Simulation summary

crystal  space group  system  theory  remark  result  experiment
Ga₂Al₃P₂As₃  Cm  substitutional S on the P site (next to 3 Al and 1 Ga), with 12.5% sulfur  PBE  -  cell parameter a 20.81 angstrom; lattice parameter b 3.985 angstrom; lattice parameter c 5.643 angstrom; ⟨d_NN⟩ (dopant site, 4-fold coordination) 2.477 angstrom; change in cell volume per atom 0.362 %  -
Mg₂Zn₃O₅  Cm  -  r2SCAN  -  cell parameter a 5.588 angstrom; lattice parameter b 3.228 angstrom; lattice parameter c 13.25 angstrom  -
L10 NiCu  -  substitutional Zn on the Cu site, 1/16 substitution  PBEsol  -  cell parameter a 2.478 angstrom; lattice parameter c 3.525 angstrom; ⟨d_NN⟩ (dopant site, 12-fold coordination) 2.493 angstrom; change in cell volume per atom 0.420 %  -
θ-alumina  C2/m  substitutional Zn on the Al site (4-fold site), 1/16 substitution  PBE  -  cell parameter a 12.02 angstrom; lattice parameter b 2.950 angstrom; lattice parameter c 5.686 angstrom; ⟨d_NN⟩ (dopant site, 4-fold coordination) 1.924 angstrom; change in cell volume per atom 1.286 %  -
manganese aluminum boride MAB phase  -  substitutional Co on the Mn site, 1/10 substitution  PBEsol  -  cell parameter a 2.879 angstrom; lattice parameter b 11.00 angstrom; lattice parameter c 2.790 angstrom; ⟨d_NN⟩ (dopant site, 6-fold coordination) 2.131 angstrom; change in cell volume per atom 0.117 %  -
InAl₅As₆  P3̄m1  substitutional Si on the As site (site 2 of 3), 1/18 substitution  PBE  -  cell parameter a 3.844 angstrom; lattice parameter c 18.32 angstrom; ⟨d_NN⟩ (dopant site, 6-fold coordination) 2.642 angstrom; change in cell volume per atom -0.116 %  -
InGaAl₂SbAs₃  Pm  substitutional Te on the Sb site, 1/4 substitution  PBEsol  -  cell parameter a 7.221 angstrom; lattice parameter b 4.161 angstrom; lattice parameter c 7.257 angstrom; ⟨d_NN⟩ (dopant site, 4-fold coordination) 2.740 angstrom; change in cell volume per atom 0.484 %  -
monoclinic HfO2  P21/c  N substituting for O (4-fold site), 1 in 16  r2SCAN  -  cell parameter a 5.082 angstrom; lattice parameter b 5.184 angstrom; lattice parameter c 5.301 angstrom; ⟨d_NN⟩ (dopant site, 4-fold coordination) 2.229 angstrom; change in cell volume per atom 0.956 %  -
Mg₂ZnO₃  Immm  -  PBE  -  cell parameter a 3.031 angstrom; lattice parameter b 4.276 angstrom; lattice parameter c 9.076 angstrom; density 4.574 g/cm³; average distance from each atom to its closest neighbor 2.125 angstrom; shortest interatomic contact 2.120 angstrom  -
Be2Cd2HgTe5  Cm  As substituting for Te (next to 1 Cd and 3 Hg), 1 in 15  LDA  -  cell parameter a 7.347 angstrom; lattice parameter b 4.248 angstrom; lattice parameter c 17.95 angstrom; ⟨d_NN⟩ (dopant site, 4-fold coordination) 2.517 angstrom; change in cell volume per atom -2.018 %  -
rubidium aluminate  Pna2₁  -  PBE  -  cell parameter a 5.689 angstrom; lattice parameter b 7.959 angstrom; lattice parameter c 5.702 angstrom; density 3.716 g/cm³; average distance from each atom to its closest neighbor 2.067 angstrom; shortest interatomic contact 1.773 angstrom  -
Al₂BAs₃  P3m1  substitutional Ge on the As site (next to 1 B), 1/12 substitution  PBE  -  cell parameter a 3.823 angstrom; lattice parameter c 9.661 angstrom; average nearest-neighbor distance at the doped site 2.062 angstrom; change in cell volume per atom -0.114 %  -
WZrSb₂Cl₂  P6̄m2  -  rev-vdW-DF2  -  cell parameter a 3.304 angstrom; lattice parameter c 14.52 angstrom  -
strontium zinc oxide  Pnma  -  PBEsol  -  cell parameter a 5.794 angstrom; lattice parameter b 3.317 angstrom; lattice parameter c 11.25 angstrom; density 5.686 g/cm³; average distance from each atom to its closest neighbor 2.104 angstrom; shortest interatomic contact 1.944 angstrom  a = 5.84, b = 3.35, c = 11.37 Å (diffraction, on the paper's own axes)
InAlS₃  R3c  -  PBE  -  cell parameter a 6.366 angstrom; lattice parameter c 17.02 angstrom; density 3.969 g/cm³; average distance from each atom to its closest neighbor 2.445 angstrom; shortest interatomic contact 2.417 angstrom  -
CuBiSCl2  Cmcm  Br substituting for S, 16.7% Br  PBE+D3(BJ)  -  cell parameter a 4.201 angstrom; lattice parameter b 12.29 angstrom; lattice parameter c 8.498 angstrom; ⟨d_NN⟩ (dopant site, 2-fold coordination) 2.674 angstrom; change in cell volume per atom 3.238 %  -
LaYAl₂O₆  Imm2  -  r2SCAN  -  cell parameter a 5.297 angstrom; lattice parameter b 7.481 angstrom; lattice parameter c 5.318 angstrom  -
β-bismuth monoiodide  -  substitutional Te on the I site (site 1 of 2), with 25% tellurium  r2SCAN+D3(BJ)  -  cell parameter a 14.27 angstrom; lattice parameter b 4.346 angstrom; lattice parameter c 10.43 angstrom; ⟨d_NN⟩ (dopant site, 2-fold coordination) 2.945 angstrom; change in cell volume per atom -4.604 %  -
PtSSe  P3̄m1  substitutional Bi on the Pt site, 1/8 substitution  PBE+D3(BJ)  -  cell parameter a 3.715 angstrom; lattice parameter c 9.645 angstrom; ⟨d_NN⟩ (dopant site, 6-fold coordination) 2.736 angstrom; change in cell volume per atom 3.726 %  -
InGa₃Al₂Sb₆  P3m1  substitutional Hg on the Al site (site 1 of 2), with 16.7% mercury  r2SCAN  -  cell parameter a 4.382 angstrom; lattice parameter c 21.84 angstrom; ⟨d_NN⟩ (dopant site, 4-fold coordination) 2.785 angstrom; change in cell volume per atom 0.503 %  -
MgHfP₂  R3̄m  substitutional Se on the P site, 1/14 substitution  LDA  -  cell parameter a 3.674 angstrom; lattice parameter c 18.42 angstrom; ⟨d_NN⟩ (dopant site, 6-fold coordination) 2.727 angstrom; change in cell volume per atom 0.620 %  -
hafnium titanate  C2/m  -  PBEsol  doubtful  cell parameter a 10.76 angstrom; lattice parameter c 7.727 angstrom  -
CdHgZnTe₃  Imm2  -  r2SCAN  -  cell parameter a 4.522 angstrom; lattice parameter b 4.530 angstrom; lattice parameter c 19.34 angstrom; density 6.383 g/cm³; average distance from each atom to its closest neighbor 2.752 angstrom; shortest interatomic contact 2.678 angstrom  -
Si₃C₂Ge  P3m1  -  PBEsol  -  cell parameter a 3.277 angstrom; lattice parameter c 8.898 angstrom  -
MnFe₂Ni₅  Cmmm  substitutional Al on the Fe site (site 1 of 2), with 25% aluminum  PBEsol  -  cell parameter a 4.976 angstrom; lattice parameter b 6.963 angstrom; lattice parameter c 5.022 angstrom; ⟨d_NN⟩ (dopant site, 12-fold coordination) 2.497 angstrom; change in cell volume per atom 0.703 %  -
CoNi₃Si₈  Pmmm  -  PBEsol  -  cell parameter a 3.787 angstrom; lattice parameter b 5.355 angstrom; lattice parameter c 7.570 angstrom  -
Os  P63/mmc  Pt substituting for Os, 1 in 36  PBE  -  cell parameter a 2.755 angstrom; lattice parameter c 4.352 angstrom; ⟨d_NN⟩ (dopant site, 12-fold coordination) 2.751 angstrom; change in cell volume per atom 0.208 %  -
InGaP₂  P3m1  substitutional Cd on the Ga site, 1/9 substitution  PBEsol  -  cell parameter a 3.998 angstrom; lattice parameter c 6.610 angstrom; ⟨d_NN⟩ (dopant site, 4-fold coordination) 2.532 angstrom; change in cell volume per atom 0.887 %  -
Ba₂Cu₂PSb  P6̄m2  substitutional Te on the Sb site, 1/4 substitution  PBEsol  -  cell parameter a 4.343 angstrom; lattice parameter c 9.392 angstrom; ⟨d_NN⟩ (dopant site, 3-fold coordination) 2.544 angstrom; change in cell volume per atom -0.120 %  -
PdNiGeSi  Pmc2₁  substitutional Cu on the Ni site, 1/8 substitution  PBEsol  -  cell parameter a 3.418 angstrom; lattice parameter b 5.918 angstrom; lattice parameter c 5.492 angstrom; ⟨d_NN⟩ (dopant site, 6-fold coordination) 2.450 angstrom; change in cell volume per atom 0.668 %  -
diamond cubic silicon  Fd3̄m  -  r2SCAN  -  cell parameter a 5.449 angstrom; density 2.306 g/cm³; average distance from each atom to its closest neighbor 2.360 angstrom; average nearest-neighbor distance around Si (CN = 4) 2.360 angstrom  a = 5.43 Å (face-centred cubic), density = 2328 kg/m³ (diamond, 298 K)
Ga₆SeS₅  Cm  -  PBE+D3(BJ)  -  cell parameter a 15.64 angstrom; lattice parameter b 3.646 angstrom; lattice parameter c 11.44 angstrom; density 4.083 g/cm³; average distance from each atom to its closest neighbor 2.369 angstrom; conventional unit cell angle β 124.9 deg  -